Calculated properties

4H-Ag [P63/mmc], -1% uniaxial strain along [11-20] by MEAM (force field) => energy relative to the unstrained cell 0.538 meV/atom, uniaxial stress, positive in tension -1.053 GPa
BaCu$_{2}$Ni [R3m, rhombohedral], -1% (0001) biaxial strain by DFT (r2SCAN) => volume 20 Å³ per atom
Ac$_{2}$H$_{2}$SeTe [P$\bar{3}$m1, trigonal], in the Ac$_{2}$SeTeF$_{2}$ lattice by DFT (r2SCAN) => calculated band gap 2.6 eV
Au$_{3}$S$_{3}$TeV [R3m, rhombohedral] by hybrid DFT (HSE06) => calculated smallest direct gap 1.614 eV, hole mass (harmonic mean over directions) 0.455 m_e
Fe2ZrGa2 [I4/mmm] by DFT (LDA) (remark: doubtful: it includes the strain energy of another functional's geometry) => energy of formation -0.3 eV per atom
Ag3Pd2Sn [C2], at 10 GPa by DFT (r2SCAN) => density of states within about 0.2 eV of the Fermi level 0.304 states/eV per atom
Fe$_{3}$MgO$_{4}$ [Pm$\bar{3}$m, cubic], collinear up-up-down state by DFT (PBEsol) => mean distance to the nearest neighbour 2.122 Å
cubic perovskite strontium ferrate(IV), +2% (001) biaxial strain by DFT (r2SCAN) => net moment 0.8 μB per atom [measured: unstrained SrFeO3 (Pm-3m): saturation moment per atom = 0.7 μB (in a saturating field, 4 K, pulsed-field magnetization along [111])]
Au$_{6}$Ni$_{5}$ [Immm, orthorhombic] by DFT (PBEsol) (remark: doubtful: it relaxed to a cell whose proportions differ from the given one's by over 8%) => calculated band gap 0.0 eV
Sr4Ga6O12S [I-43m], +0.75% biaxial strain in the (001) plane by DFT (r2SCAN) => volume 19 Å³ per atom
Cr$_{3}$MgTe$_{8}$V [R3m, rhombohedral] by PET-OMat-S (machine-learned potential) => elastic constant C44 13.04 GPa, Poisson's ratio (Hill average) 0.323, longitudinal speed of sound in a polycrystal 3.009 km/s, transverse speed of sound in a polycrystal 1.537 km/s, elastic Debye temperature 170.0 K
Al$_{5}$Cu$_{2}$Ni$_{2}$Rh [P4mm, tetragonal], +0.5% (001) biaxial strain by HSE12s => density of states within about 0.2 eV of the Fermi level 0.255 states/eV per atom
Hf3Zr3N2 [R32] by N12 => volume 17 Å³ per atom
Fe$_{5}$PdPt$_{2}$ [Imm2, orthorhombic] by SevenNet-0 (machine-learned potential) => lowest optical phonon at the zone centre (negative if imaginary) 56.02 cm⁻¹
MoS$_{4}$Se$_{2}$Ta$_{2}$ [P$\bar{6}$m2, hexagonal], +3% (0001) biaxial strain by rev-vdW-DF2 => volume 21 Å³ per atom
CaCu$_{2}$S$_{3}$SeSi [Cm, monoclinic] by vdW-DF3-opt1 => volume 20 Å³ per atom
CrF$_{6}$Tl [R$\bar{3}$, rhombohedral] by DFT (PBEsol) => largest spin moment on one atom 2.707 μB, magnetocrystalline anisotropy (positive for an easy axis) -0.004 meV/atom, magnetocrystalline anisotropy per volume (positive for an easy axis) -0.053 MJ/m³, orbital moment of the most magnetic element -0.044 μB
Fe$_{4}$HgTa [F$\bar{4}$3m, cubic] by hybrid DFT (HSE06) => density of states within about 0.2 eV of the Fermi level 0.456 states/eV per atom, spin polarisation near the Fermi level -16.49 %, elastic constant C11 78.88 GPa, elastic constant C12 180.0 GPa, elastic constant C44 93.02 GPa, largest spin moment on one atom 3.110 μB
ordered Li$_{2}$Sn$_{0.5}$Si$_{0.5}$S$_{3}$ [Cm, monoclinic] by GAM => hole mass (harmonic mean over directions) 1.260 m_e
MnPt2Al [Cmmm] by PBEsol+SOC (remark: not the ground state) => net moment 1.0 μB per atom
Cu$_{3}$O$_{8}$P$_{2}$ [P$\bar{1}$, triclinic] by PBEsol+SOC (remark: not the ground state) => net moment 0.1 μB per atom
C$_{6}$H$_{8}$N$_{10}$O$_{10}$ [P$\bar{1}$, triclinic] by HSE06+D3 => calculated smallest direct gap 3.601 eV
Nb2Mg [I4/mmm] by DFT (r2SCAN) (remark: doubtful) => lattice constant c 9.543 Å
CuHfZr$_{2}$ [P4/mmm, tetragonal] by DFT (r2SCAN) => lowest optical phonon at the zone centre (negative if imaginary) 96.99 cm⁻¹